DFT results

Measurements on LaP (Fm-3m) find a formation enthalpy of -72.2 kcal/mol (NaCl type). According to BEEF-vdW, NaCl-type LaP has a ΔEf of -1.6 eV atom⁻¹. In the lab, CaF2 (Fm-3m) shows a formation enthalpy of -290.3 kcal/mol. According to DFT-PBEsol, cubic CaF₂ has a ΔEf of -4.0 eV atom⁻¹. According to r2SCAN+rVV10, β-LiGaO₂ has a ΔEf of -2.2 eV atom⁻¹. At the revPBE+D3 level, Ba3Er2P4S16 (Pbcn) shows a ΔEf of -1.3 eV atom⁻¹. According to r2SCANh, PbFeO(BO₃) (Pnma) has a ΔEf of -2.0 eV atom⁻¹. According to rev-vdW-DF2, GdRh2Si2 (I4/mmm) has a ΔEf of -1.1 eV atom⁻¹. Experimentally, CuSbS2 (Pnma) has a formation enthalpy of -126.9 kJ/mol (powder, 298 K, EMF with a Cu+ solid electrolyte). At the HSEsol level, chalcostibite CuSbS₂ shows a ΔEf of -0.3 eV atom⁻¹. At the r2SCAN-L level, Pb5S2I6 (C2/m) shows a ΔEf of -0.7 eV atom⁻¹. Experimentally, MnWO4 (P2/c) has a formation enthalpy of -1305 kJ/mol (monoclinic, 298 K). According to DFT-r2SCAN, MnWO₄ (P2/c) has a ΔEf of -2.3 eV atom⁻¹. As measured, SnS (Pnma) has a formation enthalpy of -100 kJ/mol, or -0.5182 eV/atom (298 K). According to RPBE, orthorhombic SnS (Pnma) has a ΔEf of -0.4 eV atom⁻¹. Experiment gives YAu2 (I4/mmm) a formation enthalpy of -253.8 kJ/mol (high-temperature direct synthesis calorimetry). At the DFT-PBEsol level, YAu₂ (I4/mmm) shows a ΔEf of -0.9 eV atom⁻¹. According to vdW-DF3-opt2, CsSbSe₂ (P2₁/c) has a ΔEf of -0.7 eV atom⁻¹. At the B3LYP level, SmCrO3 (Pnma) shows a ΔEf of -3.2 eV atom⁻¹. In the lab, TiB2 (P6/mmm) shows a formation enthalpy of -323.9 kJ/mol, or -1.119 eV/atom. At the optB88-vdW level, AlB2-type TiB₂ shows a ΔEf of -1.1 eV atom⁻¹. Experimentally, TiSi (Pnma) has a formation enthalpy of -39.2 kcal/mol (orthorhombic). According to HSEsol, B27 TiSi has a ΔEf of -0.9 eV atom⁻¹. In the lab, KF (Fm-3m) shows a formation enthalpy of -134.5 kcal/mol (from solid metal and gaseous halogen). At the BEEF-vdW, with its ensemble's spread level, KF (Fm-3m) shows a ΔEf of -2.9 eV atom⁻¹. In the lab, CaMgSi2O6 (C2/c) shows a formation enthalpy of -3201.5 kJ/mol (diopside, 298.15 K). At the DFT-PBE level, diopside (CaMgSi₂O₆) (C2/c) shows a ΔEf of -2.9 eV atom⁻¹. At the DFT (LDA) level, K2Mo3O10 (C2/c) shows a ΔEf of -2.3 eV atom⁻¹. According to DFT-r2SCAN, TlInP2Se6 (P-1) has a ΔEf of -0.4 eV atom⁻¹. When CoTiO3 (R-3) is measured, the formation enthalpy is -291.5 kcal/mol (298 K). According to revPBE+D3, ilmenite CoTiO₃ (remark: D3 may have made this false) has a ΔEf of -2.0 eV atom⁻¹. In experiments on Sm2O3 (C2/m), the formation enthalpy is -437.9 kcal/mol (monoclinic, 298 K). According to HSEsol, Sm2O3 (C2/m) has a ΔEf of -3.6 eV atom⁻¹. At the OFR2 level, Tl₂Hg₃S₄ (C2/c) shows a ΔEf of -0.3 eV atom⁻¹. According to B3LYP, CsInTe₂ (C2/c) has a ΔEf of -0.9 eV atom⁻¹. At the optB88-vdW level, Zn₃In₂S₆ (P3m1) shows a ΔEf of -0.7 eV atom⁻¹.